First-principles data

- cubic LaFeO3 (Pm-3m), at 2.5 GPa: MACE-MPA-0 (machine-learned potential) atomic volume 12 Å³/atom [observed: LaFeO3 (Pnma) at ambient pressure: volume = 12.14 Å³/atom (275 K, diffraction)]